First-principles data

Q: What does DFT (PBE) give for tetragonal hafnium zirconium oxide (Hf2Zr3O10) [I4/mmm, no. 139] (biaxially strained by +2% in the (001) plane)?
A: The theoretical energy band gap is 3.13 eV.

Q: What does DFT (PBE) give for tetragonal vanadium manganese carbide (VMnC) [I-4m2, no. 119]?
A: The theoretical energy band gap is 0.00 eV.

Q: What does DFT-LDA give for rhombohedral gallium aluminum indium oxide (Ga2AlInO6) [R3, no. 146] (biaxially strained by -1% in the (0001) plane)?
A: The theoretical energy band gap is 2.39 eV.

Task: estimate the DFT (PBEsol) result for cubic magnesium zinc gallium oxide (MgZnGa4O8) [F-43m, no. 216] (at the lattice parameters of MgZnIn4O8).
Answer: theoretical energy band gap 1.46 eV
When unstrained MgZnGa4O8 (alloy, Fd-3m) is measured, the band gap is 4.75 eV (optical absorption).

Q: What does HSE06 hybrid DFT give for tetragonal barium hafnium titanium oxide (Ba2HfTiO6) [P4/mmm, no. 123] (at 8 gigapascals)?
A: The theoretical energy band gap is 3.81 eV.
Experimentally, BaHf0.5Ti0.5O3 (alloy, amorphous) has an optical gap of 4.6 eV (film, spectroscopic ellipsometry).

Task: estimate the HSE06 hybrid DFT result for MoReTe4 [P-6m2] (at 0.5 GPa).
Answer: theoretical energy band gap 0.00 eV

Task: estimate the HSE06@PBE result for Ba2MgCl4I2 [I4/mmm] (at 2 GPa).
Answer: theoretical energy band gap 4.45 eV

Q: What does MS2 give for Ge2Sc2STe4 [Cm]?
A: The theoretical energy band gap is 1.01 eV.

Q: What does HSE06@PBE give for rhombohedral PbCdSSe [R3m, no. 160]?
A: The theoretical energy band gap is 1.43 eV.

Task: estimate the r2SCAN+D3(BJ) result for hexagonal Al2SeS [P-6m2, no. 187] (biaxially strained by +2.25% in the (0001) plane).
Answer: theoretical energy band gap 1.46 eV

Q: What does HSE06@PBE give for rhombohedral strontium calcium oxide (SrCaO2) [R-3m, no. 166] (at 6 gigapascals)?
A: The theoretical energy band gap is 5.19 eV.

Q: What does HSE06@PBE give for monoclinic HfZrGe2O8 [P2, no. 3]?
A: The theoretical energy band gap is 5.15 eV.

Task: estimate the DFT (PBE) result for rhombohedral yttrium oxide (Y2O3) [R-3c, no. 167].
Answer: theoretical energy band gap 4.50 eV
When Y2O3 (Ia-3) is measured, the band gap is 5.8 eV.

Task: estimate the DFT (PBE) result for trigonal cobalt nickel silicide (Co2NiSi6) [P-3m1, no. 164] (biaxially strained by -0.5% in the (0001) plane).
Answer: theoretical energy band gap 0.00 eV

Q: What does DFT (PBE) give for orthorhombic Pd2GeSi [Pmn21, no. 31] (uniaxial strain ∥ [001]: +1.5%, transverse dimensions constant)?
A: The theoretical energy band gap is 0.00 eV.

Task: estimate the GW (G₀W₀@PBE) result for Sc2O3 [R3m].
Answer: theoretical energy band gap 4.87 eV
Experiment gives Sc2O3 (bixbyite, Ia-3) a band gap of 6.3 eV.

Task: estimate the DFT (PBEsol) result for cubic Au-Sn compound Au3Sn [Fm-3m, no. 225] (at the lattice parameters of Au3Pb).
Answer: theoretical energy band gap 0.00 eV

Q: What does PBE+SOC give for B1 CdTe (at the lattice parameters of HgTe)?
A: The theoretical energy band gap is 0.00 eV.
In the lab, unstrained CdTe (sphalerite, F-43m) shows a band gap of 1.5 eV (at Γ).

Q: What does r2SCAN meta-GGA give for monoclinic Ru-Ga compound Ru3Ga4 [C2/m, no. 12] (biaxially strained by -0.5% in the (100) plane)?
A: The theoretical energy band gap is 0.00 eV.

Task: estimate the GLLB-SC result for Sn2GeSi7 [Cm] (-2% biaxial strain in the (010) plane).
Answer: theoretical energy band gap 0.65 eV

Task: estimate the HSE06 hybrid DFT result for CaPbTi2O5S [Amm2] (at 10 GPa).
Answer: theoretical energy band gap 2.61 eV

Q: What does PBE0@PBE give for MgCdHf2O6 [R3] (+1.12% shear strain between [0001] and [11-20])?
A: The theoretical energy band gap is 6.02 eV.

Task: estimate the HSE06 hybrid DFT result for Bi6TeSe5 [P3m1].
Answer: theoretical energy band gap 0.00 eV

Task: estimate the DFT (PBEsol) result for trigonal gallium aluminum nitride (GaAl2N3) [P3m1, no. 156] (ε_biax = +1.5% in the (10-10) plane, all other strains zero).
Answer: theoretical energy band gap 2.67 eV
Experiment gives GaAl2N3 (alloy, P63mc) a band gap of 4.87 eV (film, optical transmittance and reflectance).

Task: estimate the DFT (PBEsol) result for trigonal PbMoCSn [P3m1, no. 156].
Answer: theoretical energy band gap 0.00 eV

Q: What does DFT (PBEsol) give for trigonal magnesium zinc selenide (MgZnSe2) [P3m1, no. 156] (ε_biax = +2.4% in the (0001) plane, all other strains zero)?
A: The theoretical energy band gap is 1.23 eV.

Task: estimate the DFT (PBE) result for orthorhombic magnesium hafnium oxide (MgHf2O5) [Cmcm, no. 63] (at 7.5 gigapascals).
Answer: theoretical energy band gap 5.12 eV

Q: What does r2SCAN meta-GGA give for ScInO3 [R3c]?
A: The theoretical energy band gap is 3.48 eV.

Task: estimate the HSEsol result for trigonal ReVS3Te [P3m1, no. 156].
Answer: theoretical energy band gap 0.00 eV

Task: estimate the GW (G₀W₀@PBE) result for trigonal magnesium zinc oxide (MgZnO2) [P3m1, no. 156] (ε_biax = +3% in the (0001) plane, all other strains zero).
Answer: theoretical energy band gap 3.30 eV
When Mg0.5Zn0.5O (alloy) is measured, the band gap is 4.5 eV (film).

Task: estimate the HSE06@PBE result for orthorhombic hafnium oxide (HfO2) [Pca21, no. 29].
Answer: theoretical energy band gap 6.30 eV
Experimentally, HfO2 (monoclinic, P21/c) has a band gap of 5.7 eV.

Task: estimate the rev-vdW-DF2 result for monoclinic tungsten chromium oxide (WCr3O12) [Pm, no. 6].
Answer: theoretical energy band gap 1.05 eV